Calculations on hexagonal Al₄SiC₄ (space group P6₃mc) with DFT-HSE06 yield a calculated Eg (direct) of 2.669 eV. Experimentally, it has a smallest direct gap of 3.2 eV (hexagonal wurtzite-type Al4SiC4, phase modulated spectroscopic ellipsometry).
Calculations on pyrochlore In₂Si₂O₇ with r2SCAN0+SOC yield a calculated Eg (direct) of 5.604 eV.